Calculated properties

Compound & Symmetry & System & Method & Remark & Result & expt. \\
\hline
barium ruthenium indium oxide (Ba$_{2}$RuInO$_{6}$) & Fm-3m & Cd$_{\mathrm{In}}$, sublattice concentration 1/4 & PBEsol+SOC & not the ground state & total spin moment per cell 10.94 μB; maximum spin magnetic moment on a single atom 1.855 μB; largest single-atom μ$_{orb}$ (magnitude) 0.101 μB & - \\
GaSbTe$_{3}$ & P2$_{1}$/m & 2D sheet, 1 monolayer & HSE06+D3 & - & average nearest-neighbor distance 2.660 Å; z$_{max}$ − z$_{min}$ of the atomic positions 8.501 Å; cell length a 4.233 Å; unit cell dimension b 6.837 Å & - \\
B$_{3}$Si & Imma & O$_{\mathrm{B}}$ (site 2 of 4), sublattice concentration 1/48 & DFT (r2SCAN) & - & energy of substitution 1.42 eV & - \\
As$_{3}$Ga$_{6}$In$_{2}$Sb$_{5}$ & Fmm2 & Sb$_{\mathrm{i}}^{0}$, 32-atom cell, μ$_{i}$ = μ$_{i}$(pure element) & DFT (LDA) & doubtful: it includes the strain energy of another functional's geometry & formation enthalpy 2.51 eV & - \\
Hf2CuAuZn8 & Immm & - & DFT (r2SCAN) & - & average volume per atom 15.3 Å^3/atom & - \\
PtPd$_{9}$Sn$_{2}$ intermetallic & P4/mmm & In$_{\mathrm{Sn}}$, sublattice concentration 1/4 & PET-OMat-S (machine-learned potential) & - & energy of substitution 0.20 eV & - \\
SrWGaO5 & C2/c & - & rMS-RPBEl & - & DOS within ~0.4 eV of E$_{F}$ 0.339 states/eV per atom & - \\
SbSc$_{5}$Te$_{5}$ & P-1 & Te$_{\mathrm{Sc}}^{0}$ (site 2 of 3), 33-atom cell, μ$_{i}$ = μ$_{i}$(pure element) & DFT-PBEsol & - & formation enthalpy 3.13 eV & - \\
SeSiU & I4/mmm & (100) face, slab thickness = 3.9 Å & DFT (LDA) & - & magnetic moment 0.62 μB per atom & - \\
tantalum niobium tungsten carbide (Ta$_{3}$Nb$_{3}$W$_{2}$C$_{4}$) & P3m1 & Pb$_{\mathrm{Ta}}$ (site 2 of 3), sublattice concentration 1/12 & r2SCAN+SOC & - & DOS within ~0.4 eV of E$_{F}$ 0.349 states/eV per atom & - \\
BaCaTe4 & P4/nbm & - & DFT-PBEsol & without LO-TO splitting & ω$_{max}$(Γ) 180 cm^-1 & - \\
Fr2Tl3I5 & C2/m & (010) surface, 7.6 Å film & r2SCAN+D3(BJ)-ATM & - & ionization energy 4.90 eV & - \\
HgInPSe & R3m & (11-20) face, slab thickness = 10.5 Å & r2SCAN+SOC & - & electron affinity (EA) 4.45 eV & - \\
AsBa$_{2}$SbZn & P2$_{1}$/m & - & DFT (r2SCAN) & - & ΔE$_{f}$ -1.09 eV/atom & - \\
beta-TeO₃ & - & gold substituting for tellurium, Au doping level: 12.5% & vdW-DF-cx & - & calculated largest E$_{g}$ near the Fermi energy 1.272 eV; calculated gap between the highest occupied and lowest unoccupied levels 0.000 eV & undoped TeO3 (VF3-type rhombohedral (phase I, beta-TeO3), R-3c): band gap 3.25 eV (powder) \\
Ge$_{5}$La$_{8}$Sb & I-4 & La$_{\mathrm{i}}^{0}$, 28-atom simulation cell & DFT-PBEsol & - & DOS within ~0.4 eV of E$_{F}$ 0.680 states/eV per atom & - \\